DFT results

Compound	Symmetry	System	Method	Remark	Result	expt.
2H-GaSb	-	-	MACE-MPA-0+D3(BJ) (machine-learned potential)	-	second-order elastic constant C44 22.97 GPa; Voigt-Reuss-Hill Poisson ratio ν_VRH 0.291; calculated Vickers hardness (empirical relation) 4.072 GPa; longitudinal wave speed cL in a polycrystal 4.062 km/s; polycrystalline shear wave velocity 2.204 km/s; θD from elastic constants 239.3 K	GaSb (F-43m): microindentation hardness = 469 kgf/mm², longitudinal speed of sound = 4.3 km/s, transverse speed of sound = 2.52 km/s; GaSb (sphalerite, F-43m): Poisson's ratio = 0.3, Debye temperature = 267 K (298 K)
trigonal InGa3Se3S	P3m1	-	PET-OMat-S+D3(BJ) (machine-learned potential)	-	second-order elastic constant C44 11.07 GPa; Voigt-Reuss-Hill Poisson ratio ν_VRH 0.245	-
cubic Mo	Im-3m	-	r2SCAN+rVV10	-	second-order elastic constant C44 108.3 GPa	C44 = 109 GPa (body-centered cubic, quoted earlier experiment)
CaMg4Sc	P-6m2	-	PET-OMat-S (machine-learned potential)	-	second-order elastic constant C44 15.26 GPa	-
Au	Fm-3m	-	PBE	-	second-order elastic constant C44 29.33 GPa	C44 = 42 GPa (fcc, 298 K)
trigonal ZnPbPAs	P3m1	-	LDA	-	second-order elastic constant C44 18.19 GPa	-
rhombohedral AgCuAl3	R3m	-	MACE-MPA-0 (machine-learned potential)	-	second-order elastic constant C44 32.32 GPa; Voigt-Reuss-Hill Poisson ratio ν_VRH 0.351; longitudinal wave speed cL in a polycrystal 4.859 km/s; polycrystalline shear wave velocity 2.327 km/s; θD from elastic constants 310.9 K	-
trigonal In2Ga3AlP6	P3m1	-	GFN1-xTB (tight binding)	-	second-order elastic constant C44 30.39 GPa; Voigt-Reuss-Hill Poisson ratio ν_VRH 0.294; calculated Vickers hardness (empirical relation) 5.103 GPa; longitudinal wave speed cL in a polycrystal 5.477 km/s; polycrystalline shear wave velocity 2.958 km/s; θD from elastic constants 343.9 K	-
rhombohedral Ca3Zn2O5	R-3m	-	rigid-ion Morse (force field)	-	second-order elastic constant C44 82.62 GPa	-
trigonal Ga3NP2	P3m1	-	PET-MAD-S 1.6 (machine-learned potential)	-	second-order elastic constant C44 53.86 GPa; Voigt-Reuss-Hill Poisson ratio ν_VRH 0.258; calculated Vickers hardness (empirical relation) 8.781 GPa; longitudinal wave speed cL in a polycrystal 6.225 km/s; polycrystalline shear wave velocity 3.555 km/s; θD from elastic constants 456.1 K	-
Au2CuInBi	P3m1	-	PET-OMAD-S (machine-learned potential)	-	second-order elastic constant C44 11.04 GPa; Voigt-Reuss-Hill Poisson ratio ν_VRH 0.446; longitudinal wave speed cL in a polycrystal 2.836 km/s; polycrystalline shear wave velocity 0.887 km/s; θD from elastic constants 110.0 K	-
hexagonal CuInS2	P63/mmc	-	SevenNet-0 (machine-learned potential)	-	second-order elastic constant C44 3.78 GPa; Voigt-Reuss-Hill Poisson ratio ν_VRH 0.389	-
tetragonal NbTaC2	P4/mmm	-	PET-MAD-S 1.6 (machine-learned potential)	-	second-order elastic constant C44 86.14 GPa; Voigt-Reuss-Hill Poisson ratio ν_VRH 0.260; longitudinal wave speed cL in a polycrystal 6.121 km/s; polycrystalline shear wave velocity 3.485 km/s; θD from elastic constants 515.4 K	-
rutile SnO2	P42/mnm	-	SevenNet-0 (machine-learned potential)	-	second-order elastic constant C44 74.28 GPa; Voigt-Reuss-Hill Poisson ratio ν_VRH 0.300	C44 = 103.7 GPa (single crystal), Poisson's ratio = 0.29 (single crystal, Voigt-Reuss-Hill average of ultrasonic elastic constants)
hexagonal InGa2As3	P63mc	on the lattice of InGa2Sb3	PET-OMat-S+D3(BJ) (machine-learned potential)	-	second-order elastic constant C44 22.72 GPa; Voigt-Reuss-Hill Poisson ratio ν_VRH 0.018; longitudinal wave speed cL in a polycrystal 3.465 km/s; polycrystalline shear wave velocity 2.428 km/s; θD from elastic constants 250.1 K	-
trigonal ScInGa2O6	P-3m1	-	SevenNet-l3i5 (machine-learned potential)	-	second-order elastic constant C44 93.05 GPa; Voigt-Reuss-Hill Poisson ratio ν_VRH 0.310; longitudinal wave speed cL in a polycrystal 6.931 km/s; polycrystalline shear wave velocity 3.635 km/s; θD from elastic constants 534.0 K	-
TiTaCSi	R3m	-	MACE-MPA-0 (machine-learned potential)	-	second-order elastic constant C44 54.03 GPa; Voigt-Reuss-Hill Poisson ratio ν_VRH 0.337; longitudinal wave speed cL in a polycrystal 5.462 km/s; polycrystalline shear wave velocity 2.707 km/s; θD from elastic constants 379.6 K	-
trigonal HfWC	P3m1	-	PET-OMat-S (machine-learned potential)	-	second-order elastic constant C44 91.58 GPa; Voigt-Reuss-Hill Poisson ratio ν_VRH 0.296; longitudinal wave speed cL in a polycrystal 4.940 km/s; polycrystalline shear wave velocity 2.658 km/s; θD from elastic constants 365.3 K	-
CoPtSi2	P4/mmm	-	PET-OMat-S (machine-learned potential)	doubtful: it relaxed to a cell whose proportions differ from the given one's by over 8%	second-order elastic constant C44 15.31 GPa; Voigt-Reuss-Hill Poisson ratio ν_VRH 0.466; longitudinal wave speed cL in a polycrystal 4.481 km/s; polycrystalline shear wave velocity 1.131 km/s; θD from elastic constants 164.9 K	-
rhombohedral CdZn3S2Se2	R3m	-	MACE-MPA-0 (machine-learned potential)	-	second-order elastic constant C44 19.64 GPa; Voigt-Reuss-Hill Poisson ratio ν_VRH 0.317; longitudinal wave speed cL in a polycrystal 4.327 km/s; polycrystalline shear wave velocity 2.241 km/s; θD from elastic constants 261.0 K	-
CaMnFeBi2	I-4m2	-	PET-OMat-S (machine-learned potential)	-	second-order elastic constant C44 21.38 GPa; Voigt-Reuss-Hill Poisson ratio ν_VRH 0.338	-
trigonal Al4Se3S	P3m1	-	PET-MAD-S 1.6+D3(BJ) (machine-learned potential)	-	second-order elastic constant C44 7.87 GPa; Voigt-Reuss-Hill Poisson ratio ν_VRH 0.260	-
rhombohedral Cd3Tl	R-3m	-	MACE-MPA-0 (machine-learned potential)	-	second-order elastic constant C44 5.36 GPa; Voigt-Reuss-Hill Poisson ratio ν_VRH 0.444; longitudinal wave speed cL in a polycrystal 1.891 km/s; polycrystalline shear wave velocity 0.603 km/s; θD from elastic constants 69.41 K	-
tetragonal RuPdNi2Si8	P4/mmm	-	PET-OMat-S (machine-learned potential)	-	second-order elastic constant C44 38.70 GPa; Voigt-Reuss-Hill Poisson ratio ν_VRH 0.404; longitudinal wave speed cL in a polycrystal 5.968 km/s; polycrystalline shear wave velocity 2.397 km/s; θD from elastic constants 332.1 K	-
rhombohedral In3AlO6	R3	-	SevenNet-0 (machine-learned potential)	-	second-order elastic constant C44 59.85 GPa; Voigt-Reuss-Hill Poisson ratio ν_VRH 0.323; longitudinal wave speed cL in a polycrystal 6.167 km/s; polycrystalline shear wave velocity 3.151 km/s; θD from elastic constants 458.9 K	-
tetragonal Mg3SSe2	I-4m2	-	MACE-MPA-0 (machine-learned potential)	-	second-order elastic constant C44 26.56 GPa; Voigt-Reuss-Hill Poisson ratio ν_VRH 0.340; longitudinal wave speed cL in a polycrystal 5.173 km/s; polycrystalline shear wave velocity 2.546 km/s; θD from elastic constants 287.9 K	-
cubic LiCoSc2	Fm-3m	-	PBEsol	-	second-order elastic constant C44 19.92 GPa; Voigt-Reuss-Hill Poisson ratio ν_VRH 0.346; longitudinal wave speed cL in a polycrystal 5.421 km/s; polycrystalline shear wave velocity 2.628 km/s; θD from elastic constants 349.0 K	-
Ga2TeSe	R3m	-	PET-OMAD-S+D3(BJ) (machine-learned potential)	-	second-order elastic constant C44 14.67 GPa; Voigt-Reuss-Hill Poisson ratio ν_VRH 0.258	-
rhombohedral Pb3GeSi6	R3m	-	PET-MAD-S 1.6 (machine-learned potential)	-	second-order elastic constant C44 27.77 GPa	-
hexagonal Sc2Mn2N3Cl3	P-6m2	-	PET-OMat-S (machine-learned potential)	-	second-order elastic constant C44 12.85 GPa	-
cubic CoCu2	Fm-3m	-	PBE	-	second-order elastic constant C44 8.82 GPa; maximum local spin moment 1.612 Bohr magnetons	-
Sc6InN7	R-3m	-	PET-OMat-S (machine-learned potential)	-	second-order elastic constant C44 114.8 GPa; Voigt-Reuss-Hill Poisson ratio ν_VRH 0.221; longitudinal wave speed cL in a polycrystal 8.669 km/s; polycrystalline shear wave velocity 5.189 km/s; θD from elastic constants 752.1 K	-